Calculated properties

With hybrid DFT (HSE06), we obtain for Al6WO12 in R-3 (at p = 4 GPa) a computed energy band gap of 4.2 eV.
Calculations on NbMnFeSn in F-43m with hybrid DFT (HSE06) yield a computed energy band gap of 1.0 eV.
Calculations on Pd3AgCu2 in P-3m1 with HSEsol+SOC yield a computed energy band gap of 0.0 eV.
Calculations on AlN in Fm-3m (+2.4% biaxial strain in the (001) plane, other dimensions held) with r2SCANh yield a computed energy band gap of 5.6 eV. When unstrained AlN (phase not stated) is measured, the band gap is 6.2 eV (298 K, second group's measurement, ±0.1 eV, optical absorption).
Calculations on ordered Mo0.5W0.5Au5 in C2/m with PBEsol+SOC yield a computed energy band gap of 0.0 eV.
Calculations on Li3VSe4 in P-43m with DFT (r2SCAN) yield a computed energy band gap of 1.7 eV.
Calculations on Rb2PdC2 in P-3m1 with GW (G₀W₀@HSE06) yield a computed energy band gap of 2.8 eV. Measurements on it find an optical gap of 2.77 eV (at the absorption edge's inflection point, at an unstated temperature, by diffuse reflectance, on a powder).
Calculations on HgZn3Se2Te2 in P3m1 ([11-20] axis strained uniaxially by -1.5%) with TPSSh yield a computed energy band gap of 0.3 eV.
With EV93, we obtain for Mn5Al in P4/mmm a computed energy band gap of 0.0 eV.
Calculations on BeCd2Te3 in Cc with HISS+SOC yield a computed energy band gap of 2.3 eV.
With DFT (r2SCAN), we obtain for In4S4TeSe in Imm2 ([010]–[001] shear strain: +1.5%) a computed energy band gap of 1.9 eV.
With hybrid DFT (HSE06), we obtain for Na3H2F in Immm a computed energy band gap of 4.8 eV.
With ωB97X, we obtain for NBrCl in P-1 (+0.8% equibiaxial strain in (100)) a computed energy band gap of 8.2 eV.
Calculations on Hf3CN2 in P-62m with hybrid DFT (HSE06) yield a computed energy band gap of 0.0 eV.
With DSH, we obtain for MgP2 in Pna21 (on the lattice of HgP2) a computed energy band gap of 2.3 eV.
Calculations on SrIrNiZn in R3m with BEEF-vdW yield a computed energy band gap of 0.0 eV.
With DFT-PBEsol, we obtain for In2AlGaS4 in C2 a computed energy band gap of 1.0 eV.
Calculations on zinc-blende CdS in F-43m (+3% shear strain between [110] and [001]) with GW (G₀W₀@r2SCAN) yield a computed energy band gap of 2.2 eV. When unstrained CdS (sphalerite, F-43m) is measured, the band gap is 2.42 eV (298 K).
Calculations on BaPdSi3 in Fmm2 with hybrid DFT (HSE06) yield a computed energy band gap of 0.0 eV.
With r2SCAN0, we obtain for YSc3O8 in Cm (+1.6% equibiaxial strain in (010)) a computed energy band gap of 6.3 eV.
Calculations on Ti4RhCu3 in P4mm with hybrid DFT (HSE06) yield a computed energy band gap of 0.0 eV.
Calculations on InGaSTe2 in Cc with DFT (r2SCAN) yield a computed energy band gap of 1.8 eV.
Calculations on TlHfS2Cl in P21/m with DFT (LDA) yield a computed energy band gap of 0.9 eV.
With hybrid DFT (HSE06), we obtain for TiIrGe in P-6m2 ([0001] axis strained uniaxially by -0.75%) a computed energy band gap of 0.0 eV. When unstrained TiIrGe (Pnma) is measured, the band gap is 0 eV (a metal, no gap).
Calculations on ordered Mg0.5Cd0.5Se in R3m ([0001] axis strained uniaxially by -1.2%) with B3LYP yield a computed energy band gap of 2.6 eV.
Calculations on ZnCu3 in Fm-3m with DFT (r2SCAN) yield a computed energy band gap of 0.0 eV.
Calculations on TaTi3 in I4/mmm with PBEsol+DMFT yield a computed energy band gap of 0.0 eV. In the lab, TaTi3 (phase not stated) shows a band gap of 0 eV (a metal, no gap).
With DD-r2SCANH, we obtain for ScInN2 in Pmmn (-1% uniaxial strain along [001]) a computed energy band gap of 3.0 eV.
With DD-r2SCANH, we obtain for Sc4TiO8 in C2/m (+1.5% biaxial strain in the (010) plane, other dimensions held) a computed energy band gap of 5.2 eV.
With DFT (r2SCAN), we obtain for Ag3In3TeSe5 in Cm a computed energy band gap of 0.0 eV.
Calculations on Ta4C2PS in P-6m2 (using the V4C2PS cell parameters) with hybrid DFT (HSE06) yield a computed energy band gap of 0.0 eV.
With N12, we obtain for indium phosphate (InPO4) in I41/amd a computed energy band gap of 3.6 eV. When InPO4 (orthorhombic, Cmcm) is measured, the band gap is 4.5 eV.